DFT results

[DD-RSH-CAM] F6K2LuNa (#87), on the lattice of Rb2NaLuF6: calculated band gap = 13.3 eV
[HSE06] Al3NiPd2 (#123): calculated band gap = 0.0 eV
[PET-OMat-S (machine-learned potential)] ZrCo3Al2 (P4/mmm): highest zone-centre vibration of the computed cell = 357.8 cm⁻¹
[optB86b-vdW] AgAlS2Se2Zn2 (#42): energy of formation = -0.7 eV/atom
[r²SCAN] Cs5AuO2Te (P4/mmm) (remark: doubtful: two programs disagree under PBEsol): mean distance from the Au site to its 2 nearest neighbours = 2.006 Å
[r²SCAN] LiNOTi (#59): volume = 9 Å³/atom
[HSE06] HfVAl2 (P4/mmm): elastic Debye temperature = 431.8 K
[PBEsol] Ba2CuZnO4 (P4/mmm): density of states within about 0.2 eV of the Fermi level = 0.088 states/eV per atom, shear modulus (Hill average) = 26.06 GPa, Young's modulus (Hill average) = 69.96 GPa, elastic constant C11 = 151.6 GPa, elastic constant C12 = 58.02 GPa, elastic constant C13 = 38.73 GPa
[BLYP] cobalt monoboride (#62), -3% biaxial strain in the (010) plane: density of states within about 0.2 eV of the Fermi level = 0.214 states/eV per atom, energy relative to the unstrained cell = 20.47 meV/atom, mean in-plane stress, positive in tension = -14.04 GPa
[HSE06] Ga2S3Sb2Se2Te (#1): volume = 30 Å³/atom
[BLYP] LaAuO2 (R-3m) (remark: without LO-TO splitting): top optical phonon = 571 cm-1
[r²SCAN] F6KLaSr (#143) (remark: doubtful): bulk modulus = 70 GPa
[PBEsol] Ca5MgS6 (#12): transverse speed of sound in a polycrystal = 3.964 km/s, elastic Debye temperature = 469.7 K
[GAM] Cd2HgS4Zn (#115), on the lattice of Cd2HgZnSe4: calculated smallest direct gap = 0.502 eV
[HSE06] AlGaMgO4 (#160), on the lattice of MgInAlO4: calculated smallest direct gap = 3.923 eV
[HSE06] As2BaCdSr (#36), -1% biaxial strain in the (001) plane: volume = 30 Å³/atom
[RPA@r²SCAN] NiRh2Zr (#123): energy of formation = -0.6 eV/atom
[PET-OMat-S (machine-learned potential)] antiperovskite Sc3InN (Pm-3m): volume = 18 Å³/atom; vs experiment: volume 17.60 Å³/atom (diffraction)
[PET-MAD-S 1.6 (machine-learned potential)] AgSScSe (#160): energy of formation = -1.4 eV/atom
[PBEsol+SOC] Ge2O7Ti2 (#12): calculated band gap = 0.0 eV
[r²SCAN] Ag2CaGe2 (#139), +1% uniaxial strain along [110]: volume = 20 Å³/atom; vs experiment: unstrained Ag2CaGe2 (I4/mmm): volume 20.49 Å³/atom (diffraction)
[r²SCAN+rVV10] Hf3MoSe5Te3 (P3m1): density = 7.559 g/cm³, mean distance to the nearest neighbour = 2.705 Å, lattice constant a = 3.730 Å, lattice constant c = 25.68 Å, mean distance from the Mo site to its 6 nearest neighbours = 2.682 Å
[HSEsol] Al2B3P5 (#44): calculated band gap = 0.8 eV
[r²SCAN+D3(BJ)] Cs3PS3 (#160): hole mass (harmonic mean over directions) = 2.388 m_e
[HSE06+D3] gamma-indium monoselenide, +1.12% shear strain between [1-100] and [11-20]: calculated smallest direct gap = 1.220 eV, energy relative to the unstrained cell = 0.297 meV/atom, shear stress = 0.274 GPa; vs experiment: unstrained InSe (rhombohedral, R3m): smallest direct gap 1.35 eV
[r²SCAN-L] Ag6TaNbS8 (P-4m2): energy of formation = -0.6 eV/atom
[LDA] CdHgTe4Zn2 (#160): volume = 30 Å³/atom
[SevenNet-0 (machine-learned potential)] LuP2Ta (#194): lowest optical phonon at the zone centre (negative if imaginary) = 41.87 cm⁻¹
[PET-OMat-S (machine-learned potential)] Ni6AlAs (P4/mmm): energy of formation = -0.3 eV/atom
[optPBE-vdW] Sn3Ge2Pb7 (Cm) (remark: doubtful: it includes the strain energy of another functional's geometry): energy of formation = 0.2 eV/atom
[r²SCAN] AsGaNSb (#31): volume = 20 Å³/atom
[G0W0+BSE] tristrontium silicate (#215), on the lattice of Ba3SiO5: refractive index at 589 nm with excitons = 1.811; vs experiment: unstrained Sr3SiO5 (P4/ncc): refractive index 1.785 (at 589 nm, least principal value)